Simulation summary

Calculations on ordered Cd₀.₇₅Zn₀.₂₅O (space group C2/m) with GGA-PBE yield a V/N of 12.7 Å³ per atom.

With SevenNet-l3i5 (machine-learned potential), we obtain for MnSi2 (space group I4/mcm) a V/N of 12.5 Å³ per atom.

Calculations on K₂WO₄ (space group C2/m) (+1.6% biaxial strain in the (001) plane) with GGA-PBEsol yield a V/N of 18.6 Å³ per atom. Measurements on unstrained K2WO4 (C2/m) find a volume of 18.36 Å³/atom (diffraction).

With MACE-MPA-0 (machine-learned potential), we obtain for spinel CdAl2O4 (space group Fd-3m) a V/N of 10.8 Å³ per atom.

With GGA-PBE, we obtain for KVO2 (space group P4/mmm) a V/N of 13.1 Å³ per atom.

With MACE-MPA-0 (machine-learned potential), we obtain for GaPt7 (space group Fm-3m) a V/N of 15.5 Å³ per atom.

Calculations on α-Ti₂O₃ (+1% biaxial strain in the (0001) plane) with GFN1-xTB (tight binding) yield a V/N of 9.5 Å³ per atom. Measurements on unstrained Ti2O3 (R-3c) find a volume of 10.44 Å³/atom (diffraction).

Calculations on CeLaTa2S2 (space group P4mm) with SevenNet-l3i5 (machine-learned potential) yield a V/N of 24.0 Å³ per atom.

With RPBE, we obtain for Ga₃Al₃P₅As (space group P3m1) a V/N of 22.0 Å³ per atom.

Calculations on ordered InP₀.₂₅Sb₀.₇₅ (space group Pmm2) with PET-OMAD-S (machine-learned potential) yield a V/N of 32.0 Å³ per atom.

With MACE-MPA-0 (machine-learned potential), we obtain for RuCoNi₂Ge₄ (space group Pm) a V/N of 14.1 Å³ per atom.

Calculations on ordered Mg₀.₂₅Zn₀.₇₅O (space group I4̄2m) (+2.4% biaxial strain in the (001) plane) with PET-OMAD-S (machine-learned potential) yield a V/N of 11.9 Å³ per atom.

Calculations on Pb₂AlBiO₆ (space group Fm3̄m) (at 4 GPa) with r2SCAN meta-GGA yield a V/N of 12.5 Å³ per atom.

Calculations on ordered CuS₀.₅Se₀.₅ (space group P3m1) (at 15 GPa) with GGA-PBE yield a V/N of 16.1 Å³ per atom.

Calculations on Ba3ZrSn2O9 (space group P-3m1) with MACE-MPA-0 (machine-learned potential) yield a V/N of 14.9 Å³ per atom.

Calculations on ordered ZrIn₁.₅Al₁.₅ (space group P4̄m2) (+1.5% uniaxial strain along [001]) with PET-OMAD-S (machine-learned potential) yield a V/N of 19.3 Å³ per atom.

Calculations on AlSb (-1.6% uniaxial strain along [110]) with PET-MAD-S 1.6 (machine-learned potential) yield a V/N of 29.3 Å³ per atom. Experiment gives unstrained AlSb (F-43m) a volume of 28.86 Å³/atom (diffraction).

With GGA-PBEsol, we obtain for Bi2RuFeO6 (space group R3) (-0.5% biaxial strain in the (0001) plane) a V/N of 12.1 Å³ per atom.

Calculations on ordered CGe₀.₅Si₀.₅ (space group C2/m) (at 1.5 GPa) with GFN1-xTB (tight binding) yield a V/N of 11.6 Å³ per atom.

With EAM (force field), we obtain for Pt₄Au₃ (space group R3m) (+3% uniaxial strain along [0001]) a V/N of 17.0 Å³ per atom.

Calculations on InGaS₃ (space group R3c) (+3% biaxial strain in the (0001) plane) with GGA-PBEsol yield a V/N of 20.6 Å³ per atom.

With GGA-PBE, we obtain for KAu₃O₂ (space group P3̄m1) a V/N of 25.3 Å³ per atom.

Calculations on cubic perovskite PbTiO₃ (at 4 GPa) with GGA-PBEsol yield a V/N of 11.8 Å³ per atom. Experiment gives PbTiO3 (P4mm) at ambient pressure a volume of 12.62 Å³/atom (298 K, diffraction).

Calculations on ordered TiGe₀.₅Si₁.₅ (space group C2) with DFT-LDA yield a V/N of 14.0 Å³ per atom.